Computed values

## GaAs (P42/mnm)
PBEsol results
remark: without LO-TO splitting
highest zone-center phonon: 279 cm-1
measured: GaAs (F-43m): highest zone-centre phonon = 268.2 cm⁻¹ (far-infrared ellipsometry)

## La2Ni3P4 (P-4m2)
PET-OMat-S (machine-learned potential) results
remark: without LO-TO splitting
highest zone-center phonon: 333 cm-1

## Mg₂O₄Si (P-3m1), +2% (0001) biaxial strain
PBEsol results
remark: without LO-TO splitting
highest zone-center phonon: 950 cm-1
measured: unstrained Mg2O4Si (spinel, Fd-3m): highest zone-centre phonon = 837 cm⁻¹ (powder, micro-Raman)

## BaS₂Sn (P2₁/m)
PBEsol results
remark: without LO-TO splitting
highest zone-center phonon: 235 cm-1